Calculations on AlPd₂Ta (P4/mmm, no. 123) (-1% biaxial strain in the (001) plane) with PET-OMat-S (machine-learned potential) yield a V/N of 15.2 Å³ per atom.
With optPBE-vdW, we obtain for Cd8S2Te3Se3 (P1) a V/N of 31.4 Å³ per atom.
Calculations on GaIn₅P₄Sb₂ (P3m1, no. 156) with DFT (PBEsol) yield a V/N of 27.4 Å³ per atom.
With optPBE-vdW, we obtain for AlMoB MAB phase a V/N of 11.8 Å³ per atom. When it is measured, the volume is 11.61 Å³/atom (diffraction).
With HSE06 hybrid DFT, we obtain for Zn₂SnCdTe₄ (I-4, no. 82) a V/N of 34.4 Å³ per atom.
With DFT (PBEsol), we obtain for IrRh₃ (Pm-3m, no. 221) (+3% uniaxial strain along [001]) a V/N of 13.8 Å³ per atom.
With r2SCAN meta-GGA, we obtain for NbSbP₂O₁₀ (P4mm, no. 99) a V/N of 11.7 Å³ per atom.
With optB88-vdW, we obtain for Zn₃Hf (Pm-3m, no. 221) a V/N of 16.4 Å³ per atom.